First-principles data

The (001) surface of Ba3YBi3 [Cmce] was studied in r2SCAN+rVV10, where its ionization potential equals 3.54 eV.
Within DFT-r2SCAN, TiWN2 [P63/mmc] is found to have a volume of 9.8 Å³ per atom.
Within r2SCAN+rVV10, RbBa2Ca2H9 [R-3m] is found to have a density of 3.25 g/cm³, an energy above competing phases of 67 meV/atom and a cohesive energy of 2.75 eV/atom.
Within DFT-r2SCAN, He_i in Al2HfO5 [P2/m] is found to have a binding energy of one added He atom of -0.34 eV, a volume that one added He atom takes up of 2.3 Å³ and a change of the cell's net moment with one He atom added of 0.00 μB.
Sc3C2Cl [P-3m1] was studied in DFT-HSE06, where its calculated band gap equals 1.26 eV.
Cs2HgSiTe4 [P-1] was studied in DFT-HSE06, where its calculated band gap equals 2.03 eV.
Within DFT-r2SCAN, a (051)-oriented Fe2Ga5N7 surface [Imm2] (remark: may be polar) is found to have a surface energy of 2.33 J/m².
BS [C2/m] was studied in rev-vdW-DF2, where its energy of formation equals -0.46 eV per atom.
Within DFT-r2SCAN, LaAsS [Pnma] is found to have a volume of 24.0 Å³ per atom.
β-MoSi2 [P6_222] was studied in DFT-r2SCAN, where its density equals 6.33 g/cm³, its energy above competing phases equals 30 meV/atom and its cohesive energy equals 5.43 eV/atom. When MoSi2 (P6222) is measured, the density is 6.29 g/cm³ (C40, hexagonal, X-ray).
Within r2SCAN+U, Na3VO4 [I-42m] is found to have a net moment of 0.00 μB per atom.
Within DFT-HSE06, Na3CuNb2Sb2O12 [P-1] is found to have a calculated band gap of 1.34 eV.
Within DFT-HSE06, Y2Si2O7 [P4_12_12] is found to have a volume of 12.2 Å³ per atom. In the lab, Y2Si2O7 (C2/m) shows a volume of 12.91 Å³/atom (100 K, diffraction).
Pd6SiAs [Pmc21] was studied in DFT-r2SCAN, where its net moment equals 0.00 μB per atom.
a (10-14)-oriented Sc2GeS surface [R-3m] was studied in BEEF-vdW, on RPBE's structures, where its adsorption energy of O by BEEF-vdW equals -1.01 eV.
Cs2NaGdHF5 [P3m1] was studied in DFT-HSE06, where its calculated band gap equals 5.24 eV.
Within r2SCAN+rVV10, Ga4AsP3 [P-43m] is found to have a volume of 20.7 Å³ per atom.
a (110)-oriented HfZrOsAu2 surface [I4mm] was studied in RPBE, where its adsorption energy of H by RPBE equals -0.71 eV.
Fe3C-type Pt3Si was studied in DFT-PBEsol, where its density equals 17.45 g/cm³, its energy above competing phases equals 35 meV/atom and its states at Fermi level equals 0.18 per eV per atom. Experimentally, it has a density of 17.19 g/cm³ (β, CFe3 type).
Within DFT-r2SCAN, the (312) surface of Ta6NiRh [Pm-3] (no spin) is found to have a surface energy of 2.90 J/m².
Within r2SCAN+rVV10, a (203)-oriented Y2Mg3ONSe3Br surface [P2_1/m] is found to have a surface energy of 0.77 J/m².
Na5SiO3N [P2_1/m] was studied in DFT-r2SCAN, where its net moment equals 0.00 μB per atom.
Within DFT-r2SCAN, Y5Ni3 [Cmcm] is found to have a shear modulus of 21 GPa and a Young's modulus of 55 GPa.
Ni4Ge3Si [P2_1/m] was studied in DFT-r2SCAN, where its net moment equals 0.00 μB per atom.
Within DFT-r2SCAN, BaLuHO2 [P1] is found to have a density of 7.26 g/cm³ and a cohesive energy of 5.56 eV/atom.
Within r2SCAN+D4, Al2SiS2 [R3m] is found to have a net moment of 0.00 μB per atom.
TaNi2Te2 [Pnma] was studied in DFT-r2SCAN, where its bulk modulus equals 36 GPa.
Within DFT-r2SCAN, CeY11Co35GaB24 [Amm2] (remark: the magnetic order is undecided) is found to have a net moment of 0.01 μB per atom.
Within DFT-r2SCAN, MnFe3Co4 [R-3m] is found to have a net moment of 2.37 μB per atom.
Within vdW-DF3-opt2, Ga(OH)2F [P-1] is found to have a density of 4.06 g/cm³ and an energy above competing phases of 10 meV/atom.
Within DFT-r2SCAN, LiAgZn4Al2O8 [Pc] is found to have a volume of 11.6 Å³ per atom.
Within the study of a defect (r2SCAN+rVV10, against HSE06's band edges), Tl_Pb in PbS [Cmcm] is found to have a defect's formation energy in mid-gap, under the growth that favours it of -0.09 eV.